First-principles data

Q: What does r2SCAN+rVV10 give for NiAl in P-3m1?
A: The volume per atom is 13 Å3/atom.
Experiment gives NiAl (Pm-3m) a volume of 11.96 Å³/atom (diffraction).

Task: estimate the DFT-PBE result for CdC₆ in #191 (remark: doubtful).
Answer: volume per atom 19 Å3/atom

Task: estimate the DFT-PBEsol result for ReW₃ in #10 (-1% (001) biaxial strain).
Answer: volume per atom 15 Å3/atom

Q: What does PET-MAD-S 1.6+D3(BJ) (machine-learned potential) give for MoWSe₃Te in #156 (+1% (0001) biaxial strain)?
A: The volume per atom is 22 Å3/atom.

Q: What does DFT (LDA) give for rock-salt MgS?
A: The volume per atom is 17 Å3/atom.
In the lab, it shows a volume of 17.61 Å³/atom (diffraction).

Q: What does MACE-MPA-0 (machine-learned potential) give for Pb5STe4 in I4/mmm (-1% biaxial strain in the (001) plane)?
A: The volume per atom is 33 Å3/atom.

Task: estimate the MACE-MPA-0 (machine-learned potential) result for VTaO₅ in #10 (at 2.5 GPa).
Answer: volume per atom 13 Å3/atom
In the lab, VTaO5 (Pnma) at ambient pressure shows a volume of 16.19 Å³/atom (diffraction).

Task: estimate the DFT-PBE result for MoFe₂ in #194 (remark: doubtful).
Answer: volume per atom 12 Å3/atom

Q: What does MACE-MPA-0 (machine-learned potential) give for MgB₂ZrO₆ in #148?
A: The volume per atom is 10 Å3/atom.

Q: What does DFT-PBEsol give for Zr₂PbBaO₆ in #38?
A: The volume per atom is 15 Å3/atom.

Task: estimate the DFT-PBEsol result for Ta₂LiRbO₆ in #155 (at 5 GPa).
Answer: volume per atom 12 Å3/atom

Q: What does DFT-PBEsol give for Ga₂NSb in #156?
A: The volume per atom is 18 Å3/atom.

Task: estimate the GFN1-xTB (tight binding) result for GeSi₃ in #25.
Answer: volume per atom 23 Å3/atom

Task: estimate the DFT-PBE result for ZnCdO₂ in #156.
Answer: volume per atom 15 Å3/atom

Task: estimate the SevenNet-l3i5 (machine-learned potential) result for ZrHf₄O₁₀ in #12.
Answer: volume per atom 11 Å3/atom

Q: What does MACE-MPA-0 (machine-learned potential) give for CuAl in #187?
A: The volume per atom is 13 Å3/atom.
In experiments on CuAl (C2/m), the volume is 14.03 Å³/atom (diffraction).

Task: estimate the MACE-MPA-0 (machine-learned potential) result for HfOS in #198.
Answer: volume per atom 15 Å3/atom

Q: What does DFT-PBE give for Ge₂Si₃ in #166 (+4.5% (112̄0) biaxial strain)?
A: The volume per atom is 23 Å3/atom.

Q: What does DFT-PBE give for NaCsF₂ in #123?
A: The volume per atom is 23 Å3/atom.

Q: What does PBE+U give for Fe₆Sr₄SbO₁₂ in #42?
A: The volume per atom is 21 Å3/atom.

Task: estimate the PET-OMat-S (machine-learned potential) result for Ag₃Pt in #65.
Answer: volume per atom 17 Å3/atom

Task: estimate the DFT-PBEsol result for CoBiO₃ in #99 (at 5 GPa).
Answer: volume per atom 11 Å3/atom

Q: What does PET-MAD-S 1.6+D3(BJ) (machine-learned potential) give for HfSnSi2O8 in Pmmm?
A: The volume per atom is 10 Å3/atom.

Q: What does DFT-PBE give for In₂LaN₃ in #164?
A: The volume per atom is 15 Å3/atom.